{"formula": "stannite copper zinc tin sulfide", "xc": "r2SCAN", "average volume per atom [A^3/atom]": 19.8, "observed": "Cu2ZnSnS4 (I-4): volume 20.02 Å³/atom (293 K, diffraction)"}
{"formula": "NaBr2", "sg": "I4/mmm", "xc": "r2SCAN+rVV10", "average volume per atom [A^3/atom]": 28.6}
{"formula": "GePSeS2", "sg": "P21/c", "xc": "r2SCAN+D4", "average volume per atom [A^3/atom]": 23.5}
{"formula": "LiC", "sg": "Cmcm", "xc": "r2SCAN", "average volume per atom [A^3/atom]": 8.3, "observed": "LiC (Immm): volume 11.99 Å³/atom (diffraction)"}